First-principles data

tetragonal Y2MgSb2 (P4/mbm, no. 127) was studied in GGA-PBEsol, where its density equals 5.718 g/cm³, its average distance from each atom to its closest neighbor equals 3.002 Å, its a-axis lattice constant equals 7.962 Å, its unit-cell parameter c equals 4.083 Å and its average distance from Sb to the nearest atom equals 2.996 Å.

O substituting for P in GaAlNP (Pmm2) (25% O) was studied in GGA-PBEsol, where its density of states N(E) averaged over approximately EF ± 0.4 eV equals 0.120 states/eV per atom.

Within PET-OMat-S (machine-learned potential), orthorhombic VMnP2 (Pmn21, no. 31) is found to have a ΔHf of -0.7 eV atom⁻¹.

Within GGA-PBEsol, Sc4InN5 (C2/m) is found to have a volume of 11 Å^3/atom.

hexagonal ordered In0.5Ga0.5Se (P63mc, no. 186) was studied in GGA-PBE, where its computed band gap equals 0.4 eV.

Within GGA-PBE, zinc-blende GaP (F-43m) is found to have a volume of 21 Å^3/atom. When GaP (F-43m) is measured, the volume is 20.24 Å³/atom (diffraction).

A neutral Ta vacancy in TaSi3C4 (P3m1) (32-atom cell, from the pure elements) was studied in PET-OMat-S (machine-learned potential), where its defect formation energy equals 3.1 eV.

Within SevenNet-l3i5 (machine-learned potential), orthorhombic WTiGe2Si2 (F222, no. 22) is found to have a lowest zone-center optical phonon frequency (negative if imaginary) of 110.8 cm-1.